Calculated properties

With HSE, we obtain for triclinic Te₁₇Se₁₂ (No. 1) a theoretical band gap of 0.99 eV.

Calculations on monoclinic ordered Sc₂Te₂.₅Se₀.₅ (No. 12) with HSE yield a theoretical band gap of 0.00 eV.

Calculations on trigonal bismuth titanium ruthenium oxide BiTiRuO₆ (No. 149) with HSE yield a theoretical band gap of 1.46 eV.

Calculations on cubic Hg₃Te₂Br₂ (No. 199) with HSE yield a theoretical band gap of 2.55 eV. In the lab, it shows a band gap of 2.7 eV (cubic).

Calculations on orthorhombic Ga₂Te₂S (No. 44) with HSE yield a theoretical band gap of 2.24 eV.

With r²SCAN, we obtain for Li5Ni3N3 (P-62m) a theoretical band gap of 0.00 eV.

Calculations on wurtzite MgTe (No. 186) with HSE yield a theoretical band gap of 3.38 eV. Measurements on MgTe (P63mc) find a band gap of 3.49 eV (β, wurtzite, direct).

Calculations on CsTa(PO4)2 (P-3) with HSE yield a theoretical band gap of 5.39 eV.

Calculations on rhombohedral zinc aluminum telluride Zn₃Al₂Te₆ (No. 146) with HSE yield a theoretical band gap of 2.46 eV.

Calculations on AlSI (P21/c) with HSE yield a theoretical band gap of 3.77 eV.

Calculations on orthorhombic BiSbSe₃ (No. 62) with HSE06+D3 yield a theoretical band gap of 1.18 eV.

Calculations on orthorhombic hafnium gallium nitride Hf₃GaN (No. 63) with r²SCAN yield a theoretical band gap of 0.00 eV.

Calculations on rhombohedral barium vanadium oxide Ba₃V₂O₈ (No. 166) with HSE yield a theoretical band gap of 5.40 eV. Measurements on it find a band gap of 3.57 eV (powder, UV-vis diffuse reflectance).

Calculations on wolframite-type TaScO₄ with r2SCANh yield a theoretical band gap of 5.59 eV.

With HSE06 with spin-orbit coupling, we obtain for hexagonal YMgIn intermetallic (No. 189) a theoretical band gap of 0.00 eV.

With r2SCAN+rVV10, we obtain for β-Na₃PS₄ a theoretical band gap of 2.61 eV. In the lab, Na3PS4 (P-421c) shows a band gap of 4.05 eV (powder, UV-vis diffuse reflectance).

Calculations on Th2AsON (P3m1) with HSE yield a theoretical band gap of 1.52 eV.

With HSE06 with spin-orbit coupling, we obtain for monoclinic silver tin arsenide AgSn₂As₃ (No. 9) a theoretical band gap of 0.00 eV.

With r2SCANh, we obtain for Ca5Si2N6 (C2/c) a theoretical band gap of 3.33 eV.

Calculations on Ga3AlO6 (R-3) with HSE yield a theoretical band gap of 5.28 eV. As measured, Al0.5Ga1.5O3 (alloy, monoclinic beta, C2/m) has a band gap of 5.15 eV (film, XPS energy loss onset).

With HSE, we obtain for tetragonal lanthanum molybdenum oxide La₄Mo₂O₁₁ (No. 86) a theoretical band gap of 2.26 eV.

With GW (G0W0@HSE06), we obtain for orthorhombic gallium tin sulfide Ga₄SnS₇ (No. 31) a theoretical band gap of 4.11 eV. Measurements on Ga4SnS7 (monoclinic, Pc) find a band gap of 3.1 eV.

Calculations on tetragonal strontium oxide SrO₂ (No. 139) with HSE yield a theoretical band gap of 4.67 eV.

With HSE, we obtain for trigonal Ba₂BO₃Br (No. 164) a theoretical band gap of 4.89 eV.

Calculations on cubic rubidium lead oxide Rb₂Pb₂O₃ (No. 199) with GW (G0W0@HSE06) yield a theoretical band gap of 3.39 eV.

With r²SCAN, we obtain for orthorhombic gadolinium ruthenium oxide Gd₃RuO₇ (No. 36) a theoretical band gap of 0.93 eV.

With r²SCAN, we obtain for tetragonal Hf₂CoAl₈ intermetallic (No. 123) a theoretical band gap of 0.00 eV.

With HSE, we obtain for BaCaZr8(PO4)12 (P-1) a theoretical band gap of 6.37 eV.

With HSE, we obtain for orthorhombic InAsSe (No. 62) a theoretical band gap of 1.25 eV.

With HSE, we obtain for B-type Y₂O₃ a theoretical band gap of 5.61 eV. Measurements on Y2O3 (cubic, Ia-3) find a band gap of 5.6 eV.

Calculations on hexagonal cerium manganese copper arsenide Ce₂Mn₃Cu₉As₇ (No. 174) with r²SCAN yield a theoretical band gap of 0.00 eV.

With HSE, we obtain for tetragonal GaCuSr₂O₃S (No. 129) a theoretical band gap of 2.06 eV. In the lab, it shows a band gap of 2.43 eV (powder, diffuse reflectance).